F<sub>4</sub>Na<sub>2</sub>Pd (P2<sub>1</sub>/c, monoclinic), 300 K by r2SCAN → κ<sub>L</sub> along a 2.1 W/m-K, lattice thermal conductivity along [010] 3.3 W/m-K, lattice thermal conductivity κ<sub>l</sub> in the c direction 2.0 W/m-K
BaMgO<sub>2</sub> (P3<sub>1</sub>21, trigonal), 600 K by r2SCAN → κ<sub>L</sub> along a 2.3 W/m-K, lattice thermal conductivity along [010] 2.3 W/m-K, lattice thermal conductivity κ<sub>l</sub> in the c direction 2.4 W/m-K
Ba<sub>3</sub>Ca<sub>2</sub>SrTe<sub>6</sub> (C2/m, monoclinic), 600 K by r²SCAN+rVV10 → κ<sub>L</sub> along a 2.2 W/m-K, lattice thermal conductivity along [010] 2.1 W/m-K, lattice thermal conductivity κ<sub>l</sub> in the c direction 2.0 W/m-K
CuS<sub>2</sub>Y (Pnma, orthorhombic), 300 K by r2SCAN → κ<sub>ph</sub> 1.8 W/m-K, isotopically pure lattice thermal conductivity 1.8 W/m-K, phonon thermal conductivity κ<sub>ph</sub> in grains of size 100 nm 1.3 W/m-K, lattice thermal diffusivity α<sub>L</sub> 0.96 mm²/s, constant-volume heat capacity 1.85 MJ/(m³ K), heat-capacity-weighted anharmonic linewidth-to-frequency ratio in percent 5.8
AgMnCr4Se8 (F-43m), at 600 K by r2SCAN (remark: metallic, and in good metals electrons carry most of the heat; the lattice part leaves out scattering by electrons, so may be too high) → κ<sub>ph</sub> 2.6 W/m-K, isotopically pure lattice thermal conductivity 2.6 W/m-K, phonon thermal conductivity κ<sub>ph</sub> in grains of size 100 nm 1.7 W/m-K, lattice thermal diffusivity α<sub>L</sub> 1.4 mm²/s, constant-volume heat capacity 1.88 MJ/(m³ K), heat-capacity-weighted anharmonic linewidth-to-frequency ratio in percent 2.2
As<sub>2</sub>Ca<sub>2</sub>Mg (Cmc2<sub>1</sub>, orthorhombic), 600 K by r²SCAN+rVV10 → κ<sub>L</sub> along a 2.1 W/m-K, lattice thermal conductivity along [010] 1.3 W/m-K, lattice thermal conductivity κ<sub>l</sub> in the c direction 1.5 W/m-K
GdO<sub>3</sub>Sc (Pnma, orthorhombic), 600 K by r2SCAN → κ<sub>ph</sub> 2.1 W/m-K, isotopically pure lattice thermal conductivity 2.1 W/m-K, phonon thermal conductivity κ<sub>ph</sub> in grains of size 100 nm 1.8 W/m-K, lattice thermal diffusivity α<sub>L</sub> 0.68 mm²/s, constant-volume heat capacity 3.11 MJ/(m³ K), heat-capacity-weighted anharmonic linewidth-to-frequency ratio in percent 6.5
Ca2CrNbO6 (P21/c), at 300 K by r²SCAN+U → κ<sub>ph</sub> 7.3 W/m-K, isotopically pure lattice thermal conductivity 7.3 W/m-K, phonon thermal conductivity κ<sub>ph</sub> in grains of size 100 nm 4.9 W/m-K, lattice thermal diffusivity α<sub>L</sub> 2.6 mm²/s, constant-volume heat capacity 2.79 MJ/(m³ K), heat-capacity-weighted anharmonic linewidth-to-frequency ratio in percent 1.7
FLa<sub>3</sub>N<sub>4</sub>Si (Pnma, orthorhombic), 300 K by r2SCAN → κ<sub>L</sub> along a 2.8 W/m-K, lattice thermal conductivity along [010] 2.3 W/m-K, lattice thermal conductivity κ<sub>l</sub> in the c direction 2.2 W/m-K
FO<sub>2</sub>V (Cc, monoclinic), 300 K by r2SCAN → κ<sub>ph</sub> 4.7 W/m-K, isotopically pure lattice thermal conductivity 4.7 W/m-K, phonon thermal conductivity κ<sub>ph</sub> in grains of size 100 nm 4.2 W/m-K, lattice thermal diffusivity α<sub>L</sub> 1.9 mm²/s, constant-volume heat capacity 2.52 MJ/(m³ K), heat-capacity-weighted anharmonic linewidth-to-frequency ratio in percent 3.1
NbS<sub>4</sub> (C2/c, monoclinic), 600 K by r²SCAN+rVV10 → κ<sub>L</sub> along a 5.5 W/m-K, lattice thermal conductivity along [010] 0.53 W/m-K, lattice thermal conductivity κ<sub>l</sub> in the c direction 0.66 W/m-K
GeMn<sub>4</sub>Se<sub>8</sub> (F-43m, cubic), 300 K by r2SCAN (remark: metallic, and in good metals electrons carry most of the heat; the lattice part leaves out scattering by electrons, so may be too high) → κ<sub>ph</sub> 1.5 W/m-K, isotopically pure lattice thermal conductivity 1.5 W/m-K, phonon thermal conductivity κ<sub>ph</sub> in grains of size 100 nm 1.1 W/m-K, lattice thermal diffusivity α<sub>L</sub> 0.83 mm²/s, constant-volume heat capacity 1.76 MJ/(m³ K), heat-capacity-weighted anharmonic linewidth-to-frequency ratio in percent 2.4
WPt2 (Immm), at 600 K by r2SCAN (remark: metallic, and in good metals electrons carry most of the heat; by r2SCAN, their part is 45 W/(m K) at 300 K; the lattice part leaves out scattering by electrons, so may be too high) → κ<sub>L</sub> along a 8.8 W/m-K, lattice thermal conductivity along [010] 5.3 W/m-K, lattice thermal conductivity κ<sub>l</sub> in the c direction 4.6 W/m-K
La<sub>3</sub>O<sub>6</sub>Sc (Cmc2<sub>1</sub>, orthorhombic), 300 K by r2SCAN → κ<sub>ph</sub> 2.7 W/m-K, isotopically pure lattice thermal conductivity 2.7 W/m-K, phonon thermal conductivity κ<sub>ph</sub> in grains of size 100 nm 2.0 W/m-K, lattice thermal diffusivity α<sub>L</sub> 1.3 mm²/s, constant-volume heat capacity 2.13 MJ/(m³ K), heat-capacity-weighted anharmonic linewidth-to-frequency ratio in percent 2.9
ClH<sub>2</sub>LuO<sub>2</sub> (Pnma, orthorhombic), 300 K by r²SCAN+rVV10 → κ<sub>L</sub> along a 2.4 W/m-K, lattice thermal conductivity along [010] 8.9 W/m-K, lattice thermal conductivity κ<sub>l</sub> in the c direction 5.0 W/m-K
MnNa<sub>5</sub>O<sub>4</sub> (Pmn2<sub>1</sub>, orthorhombic), 300 K by r²SCAN+U → κ<sub>ph</sub> 2.1 W/m-K, isotopically pure lattice thermal conductivity 2.1 W/m-K, phonon thermal conductivity κ<sub>ph</sub> in grains of size 100 nm 1.7 W/m-K, lattice thermal diffusivity α<sub>L</sub> 0.79 mm²/s, constant-volume heat capacity 2.64 MJ/(m³ K), heat-capacity-weighted anharmonic linewidth-to-frequency ratio in percent 4.8
Bi<sub>2</sub>INdO<sub>4</sub> (P4/mmm, tetragonal), 600 K by r2SCAN → κ<sub>ph</sub> 2.5 W/m-K, isotopically pure lattice thermal conductivity 2.5 W/m-K, phonon thermal conductivity κ<sub>ph</sub> in grains of size 100 nm 2.2 W/m-K, lattice thermal diffusivity α<sub>L</sub> 1.2 mm²/s, constant-volume heat capacity 2.07 MJ/(m³ K), heat-capacity-weighted anharmonic linewidth-to-frequency ratio in percent 7.3
Ba<sub>2</sub>CuMg<sub>2</sub>P<sub>3</sub> (P6<sub>3</sub>/mmc, hexagonal), 300 K by r2SCAN → κ<sub>L</sub> along a 3.0 W/m-K, lattice thermal conductivity along [010] 3.0 W/m-K, lattice thermal conductivity κ<sub>l</sub> in the c direction 2.4 W/m-K
copper magnesium oxide (CuMgO2) (Cmme), for T = 600 K by r2SCAN → κ<sub>ph</sub> 8.5 W/m-K, isotopically pure lattice thermal conductivity 8.6 W/m-K, phonon thermal conductivity κ<sub>ph</sub> in grains of size 100 nm 6.1 W/m-K, lattice thermal diffusivity α<sub>L</sub> 2.1 mm²/s, constant-volume heat capacity 4.13 MJ/(m³ K), heat-capacity-weighted anharmonic linewidth-to-frequency ratio in percent 3.5
GaO<sub>8</sub>RuSr<sub>4</sub> (Cmmm, orthorhombic), 600 K by r2SCAN → κ<sub>ph</sub> 2.5 W/m-K, isotopically pure lattice thermal conductivity 2.5 W/m-K, phonon thermal conductivity κ<sub>ph</sub> in grains of size 100 nm 2.2 W/m-K, lattice thermal diffusivity α<sub>L</sub> 0.86 mm²/s, constant-volume heat capacity 2.88 MJ/(m³ K), heat-capacity-weighted anharmonic linewidth-to-frequency ratio in percent 6.4
Ca2InOsO6 (P21/c), at 300 K by r2SCAN → κ<sub>L</sub> along a 5.3 W/m-K, lattice thermal conductivity along [010] 5.3 W/m-K, lattice thermal conductivity κ<sub>l</sub> in the c direction 5.4 W/m-K
O<sub>6</sub>SrTeZr (P-31c, trigonal), 600 K by r2SCAN → κ<sub>ph</sub> 2.6 W/m-K, isotopically pure lattice thermal conductivity 2.6 W/m-K, phonon thermal conductivity κ<sub>ph</sub> in grains of size 100 nm 2.2 W/m-K, lattice thermal diffusivity α<sub>L</sub> 1.0 mm²/s, constant-volume heat capacity 2.57 MJ/(m³ K), heat-capacity-weighted anharmonic linewidth-to-frequency ratio in percent 3.4
CeCuS<sub>2</sub> (P2<sub>1</sub>/c, monoclinic), 300 K by r2SCAN → κ<sub>L</sub> along a 1.1 W/m-K, lattice thermal conductivity along [010] 1.1 W/m-K, lattice thermal conductivity κ<sub>l</sub> in the c direction 1.1 W/m-K
ilmenite-type MgO<sub>3</sub>Si, 600 K by r2SCAN → κ<sub>ph</sub> 12 W/m-K, isotopically pure lattice thermal conductivity 12 W/m-K, phonon thermal conductivity κ<sub>ph</sub> in grains of size 100 nm 9.1 W/m-K, lattice thermal diffusivity α<sub>L</sub> 2.8 mm²/s, constant-volume heat capacity 4.14 MJ/(m³ K), heat-capacity-weighted anharmonic linewidth-to-frequency ratio in percent 2.1
LaO<sub>4</sub>Sb (P2<sub>1</sub>/c, monoclinic), 600 K by r2SCAN → κ<sub>ph</sub> 1.6 W/m-K, isotopically pure lattice thermal conductivity 1.6 W/m-K, phonon thermal conductivity κ<sub>ph</sub> in grains of size 100 nm 1.4 W/m-K, lattice thermal diffusivity α<sub>L</sub> 0.63 mm²/s, constant-volume heat capacity 2.59 MJ/(m³ K), heat-capacity-weighted anharmonic linewidth-to-frequency ratio in percent 3.8
BaSe<sub>3</sub> (P-42<sub>1</sub>m, tetragonal), 300 K by r²SCAN+rVV10 → κ<sub>L</sub> along a 1.4 W/m-K, lattice thermal conductivity along [010] 1.4 W/m-K, lattice thermal conductivity κ<sub>l</sub> in the c direction 1.3 W/m-K; vs experimental value: thermal conductivity = 1.07 W/(m K) (polycrystal, 295 K, total thermal conductivity of a semiconductor)
L10-ordered GaMn, 600 K by r2SCAN (remark: metallic, and in good metals electrons carry most of the heat; by PBEsol, their part is 37 W/(m K) at 300 K; the lattice part leaves out scattering by electrons, so may be too high) → κ<sub>L</sub> along a 6.6 W/m-K, lattice thermal conductivity along [010] 6.6 W/m-K, lattice thermal conductivity κ<sub>l</sub> in the c direction 6.2 W/m-K
FeP<sub>4</sub>Si<sub>4</sub> (P1, triclinic), 600 K by r2SCAN → κ<sub>L</sub> along a 20 W/m-K, lattice thermal conductivity along [010] 19 W/m-K, lattice thermal conductivity κ<sub>l</sub> in the c direction 20 W/m-K
IrPTe (Pbca, orthorhombic), 600 K by r2SCAN → κ<sub>L</sub> along a 13 W/m-K, lattice thermal conductivity along [010] 14 W/m-K, lattice thermal conductivity κ<sub>l</sub> in the c direction 8.2 W/m-K
BiAsO4 (I41/a), at 600 K by r2SCAN → κ<sub>ph</sub> 1.5 W/m-K, isotopically pure lattice thermal conductivity 1.5 W/m-K, phonon thermal conductivity κ<sub>ph</sub> in grains of size 100 nm 1.4 W/m-K, lattice thermal diffusivity α<sub>L</sub> 0.50 mm²/s, constant-volume heat capacity 3.01 MJ/(m³ K), heat-capacity-weighted anharmonic linewidth-to-frequency ratio in percent 5.6
WAl5 (P6322), at 600 K by r2SCAN (remark: metallic, and in good metals electrons carry most of the heat; by r2SCAN, their part is 68 W/(m K) at 300 K; the lattice part leaves out scattering by electrons, so may be too high) → κ<sub>ph</sub> 4.9 W/m-K, isotopically pure lattice thermal conductivity 4.9 W/m-K, phonon thermal conductivity κ<sub>ph</sub> in grains of size 100 nm 3.8 W/m-K, lattice thermal diffusivity α<sub>L</sub> 1.8 mm²/s, constant-volume heat capacity 2.65 MJ/(m³ K), heat-capacity-weighted anharmonic linewidth-to-frequency ratio in percent 2.0
Ca<sub>2</sub>MnN<sub>3</sub> (P-1, triclinic), 600 K by r2SCAN → κ<sub>L</sub> along a 1.6 W/m-K, lattice thermal conductivity along [010] 2.5 W/m-K, lattice thermal conductivity κ<sub>l</sub> in the c direction 2.6 W/m-K